crystal  symmetry  system  functional  remark  result  experiment
Y2Pd3ZnSi4  P-4m2  -1% (001) biaxial strain  OFR2  doubtful  energy relative to the unstrained cell 0.140 meV/atom  -
NiCu  Pm-3m  -  r2SCAN  -  volume 10.9 Å³ per atom  -
CsSnSb  P63mc  -  TPSS  -  hole mass (harmonic mean over directions) 0.245 m_e  -
VSeSN3Cl2  P-1  -  vdW-DF  -  calculated smallest direct gap 0.822 eV  -
ordered Mg0.5Cd0.5Ni2Ga  Cmmm  -  LDA (VWN)  -  density of states within about 0.2 eV of the Fermi level 0.575 states/eV per atom  -
delta-GaSe  -  +1.2% axial strain in the [1-100] direction  HSE06+D3  -  lattice constant a 3.792 Å; lattice constant c 32.69 Å; density 4.889 g/cm³; mean distance to the nearest neighbour 2.455 Å; shortest distance from Se to its first shell of neighbours 2.460 Å; longest distance from Se to its first shell of neighbours 2.469 Å  unstrained GaSe (4-layer polytype, P63mc): a = 3.755, c = 31.99 Å (crystal structure determination); unstrained GaSe (hexagonal (lamellar)): density 5.01 g/cm³
RbBrF6  R-3m  cell parameters taken from CsBrF6  r2SCAN  -  shear modulus (Hill average) 2.26 GPa; Young's modulus (Hill average) 6.17 GPa; elastic constant C11 13.97 GPa; elastic constant C12 4.96 GPa; elastic constant C13 2.91 GPa  -
ordered Sn0.5Ge0.5S  R-3m  -  LDA  -  lowest optical phonon at the zone centre (negative if imaginary) -32.68 cm⁻¹  -
ordered RbO4I0.5Br0.5  I-4m2  at p = 10 GPa  HSE06  -  calculated band gap 4.75 eV  -
RuCo4Al5  P4/mmm  -  r2SCAN  -  lattice constant a 2.863 Å; lattice constant c 14.28 Å; density 6.691 g/cm³; mean distance to the nearest neighbour 2.467 Å  -
Os4Rh5  I4/mmm  -  PET-OMat-S (machine-learned potential)  -  volume 14.2 Å³ per atom  -
4Hb-TaSe2  -  -2.4% (10-10) biaxial strain  TM  -  calculated band gap 0.00 eV  unstrained TaSe2 (2H, P63/mmc): band gap 0 eV (a metal, no gap)
Lu4ZrAg5  P4/mmm  -  PBEsol  -  bulk modulus 89 GPa  -
Bi2O3  P-421c  -  MACE-MPA-0+D3(BJ) (machine-learned potential)  -  volume 17.4 Å³ per atom  volume 16.88 Å³/atom (diffraction)
Zr12In2BiPb  Fm-3  -  PET-MAD-S 1.6 (machine-learned potential)  without LO-TO splitting  highest zone-center phonon 203 cm⁻¹  -
Ti4GaC3  P63/mmc  +2% (0001) biaxial strain  r2SCAN  -  density of states within about 0.4 eV of the Fermi level 0.242 states/eV per atom; energy relative to the unstrained cell 13.03 meV/atom; mean in-plane stress, positive in tension 8.565 GPa  -
LaCuAg3Si2  Amm2  -  vdW-DF-C09  -  density of states within about 0.2 eV of the Fermi level 0.321 states/eV per atom  -
HgSnSeTe  Amm2  -  r2SCAN+rVV10  -  formation energy -0.15 eV per atom  -
K2MoOCl5  I4mm  -  optB88-vdW  -  largest spin moment on one atom 0.811 μB  -
RbMg3CdP3  Pmm2  -  PBEsol  -  formation energy -0.53 eV per atom  -
CO2  P42/mnm  at p = 0.5 GPa  PET-OMat-S+D3(BJ) (machine-learned potential)  -  volume 14.3 Å³ per atom  CO2 (Pa-3) at ambient pressure: volume 14.82 Å³/atom (150 K, diffraction)
Mg6S2Se3Te  Pm  -  PBEsol  -  volume 25.9 Å³ per atom  -
CsNa2Sb  Fm-3m  -  HSE06  -  volume 32.8 Å³ per atom  -
Ag2Zn3In3  R32  cell parameters taken from Ag2Zn3Al3  r2SCAN  -  mean distance to the nearest neighbour 2.563 Å; mean distance from the In site to its 14 nearest neighbours 2.925 Å  -